Simulation summary

Compound  Symmetry  Case  lab value  Method  Result
Al3AsPSb  P3m1  -  -  DFT-HSE06  computed minimum vertical band gap 1.401 eV
Se2S  C2  -0.5% biaxial strain in the (010) plane  -  HSE06+D3  computed minimum vertical band gap 2.936 eV
ordered BeCd0.5Zn0.5Te2  I-4  -  -  DFT-HSE06  computed minimum vertical band gap 2.859 eV
Zr2SnS5Se  P3m1  -  -  rVV10  computed minimum vertical band gap 1.035 eV
ordered In0.2Al0.8N  R-3m  (0001)-plane biaxial strain: +1.6%, cell clamped out of plane  In0.2Al0.8N (alloy, P63mc): band gap = 4.24 eV (film, along c, 300 K, spectroscopic ellipsometry)  DFT-r2SCAN  computed minimum vertical band gap 3.608 eV
ordered Ga0.4Al0.6As  I-4m2  -  -  DFT (LDA)  computed minimum vertical band gap 1.303 eV
RbKCa2As2  P4mm  on the lattice of RbKCa2P2  -  TASK  computed minimum vertical band gap 3.204 eV
MgO6TeZr  P312  (11-20)-plane biaxial strain: +3%, cell clamped out of plane  -  DFT-HSE06  computed minimum vertical band gap 4.252 eV; strain energy 14.93 meV/atom; ⟨σ∥⟩ (tension positive) 5.508 GPa